Computed values

VSnSe$_3$S, two-dimensional structure, -1.6% biaxial strain in its plane by DFT (PBE) -> computed band gap 0.00 eV
Sr3Ti2MnO9 (P63/mmc) by DFT (r2SCAN) -> magnetic moment 0.20 μB/atom
KTaO3 (Cmcm) by r2SCAN+rVV10 -> formation energy -2.66 eV/atom [experiment: KTaO3 (perovskite, Pm-3m): formation enthalpy = -1408 kJ/mol (powder, calorimetry)]
Sr3Mg3FeBi4 (P63mc) by DFT (PBE) -> largest spin moment on one atom 2.640 μB
RbAgSe (F$\bar{4}$3m, No. 216) by DFT (r2SCAN) -> lowest optical phonon at the zone centre (negative if imaginary) 16.92 cm⁻¹
In$_2$GaSb$_3$ (Imm2, No. 44) by DFT-LDA -> bulk modulus 49 GPa
GaAl3PSb2As (Pm) by r2SCAN+D3(BJ)-ATM -> formation energy -0.38 eV/atom
ordered Ga$_{0.5}$Al$_{0.5}$Sb (R3m, No. 160) by PET-OMat-S (machine-learned potential) (remark: without LO-TO splitting) -> highest zone-center phonon 309 cm-1
Na$_5$AuO$_2$S (P4/mmm, No. 123), -2.4% biaxial strain in the (001) plane by PET-OMAD-S (machine-learned potential) -> energy relative to the unstrained cell 5.367 meV/atom, mean in-plane stress, positive in tension -1.930 GPa
MnGe$_3$SSe$_3$ (R3m, No. 160) by DFT (r2SCAN) -> hole mass (harmonic mean over directions) 0.068 m_e, largest spin moment on one atom 4.388 μB
ZnCr2O4 (Fd-3m) by DFT (PBEsol) (remark: not the ground state; without LO-TO splitting) -> highest zone-center phonon 660 cm-1 [experiment: highest zone-centre phonon = 688 cm⁻¹ (cubic spinel, single crystal, 300 K, Raman scattering)]
Si$_3$C$_5$, two-dimensional structure, +1.6% biaxial strain in its plane by DFT (PBE) (remark: doubtful) -> ionization potential 4.91 eV